Computed values

PBEsol run on Al3 Ge3 Ni4 Ta2 (I4/mmm) finished: atomic volume = 13.3 A^3/atom
PBEsol run on Mg2CdZnS4 (R3m) finished: electron band mass = 0.19 m0
HSE06+D3 run on ordered BBr0.5I2.5 (Pm), under an applied pressure of 6 GPa (remark: without LO-TO splitting) finished: highest Γ-point phonon frequency = 792 cm-1
LDA run on InAl2SbAs2 (P3m1) finished: transverse sound velocity v_t of the polycrystalline aggregate = 2.634 km/s, Debye temperature (elastic) = 295.3 K
r2SCAN run on MgPt2Al (P4/mmm) finished: D(E) averaged from about 0.2 eV below to about 0.2 eV above E_F = 0.233 states/eV per atom, Hill-averaged shear modulus G_H = 76.13 GPa, VRH Young's modulus = 199.6 GPa, single-crystal elastic constant C11 = 262.6 GPa, single-crystal elastic constant C12 = 123.3 GPa, single-crystal elastic constant C13 = 145.7 GPa
r2SCAN run on MgYScPt2 (I-4m2), +1.5% biaxial strain in the (001) plane finished: atomic volume = 21.1 A^3/atom
SCAN run on C1 Si1 (P4_2/mnm), (001) biaxial strain, ε = -0.8% finished: atomic volume = 10.6 A^3/atom; vs experimental value: unstrained C1 Si1 (R3m): volume = 10.35 Å³/atom (diffraction)
rVV10 run on TiVS4 (P2/m) finished: ⟨d⟩ from the Ti site to its 6 NNs = 2.430 Å
HISS run on Na2CsNbO4 (I-42m), -2% biaxial strain in the (001) plane finished: calculated band gap E_g = 6.27 eV
MS-B86bl run on transjordanite (Ni2P) finished: atomic volume = 10.8 A^3/atom; vs experimental value: volume = 11.17 Å³/atom (diffraction)
LDA run on As1 Ta1 (I4_1md) finished: atomic volume = 16.6 A^3/atom
LDA run on ordered Mg0.4Cd0.6O (Imm2) finished: ΔH_f = -1.72 eV atom⁻¹
MACE-MPA-0 (machine-learned potential) run on WPtCd (P4/nmm) finished: ΔH_f = -0.15 eV atom⁻¹
HSE06 run on As2 P1 Sc6 Se3 (C2/m), +2.4% [100] uniaxial strain finished: lowest zone-center optical phonon frequency (negative if imaginary) = 96.73 cm-1
MS-PBEl run on Ag1 B1 Co1 (P4/nmm), in the MgCoB lattice finished: D(E) averaged from about 0.2 eV below to about 0.2 eV above E_F = 0.446 states/eV per atom
PBEsol run on β-WB (Cmcm) finished: atomic volume = 10.3 A^3/atom; vs experimental value: WB (I41/amd): volume = 10.27 Å³/atom (diffraction)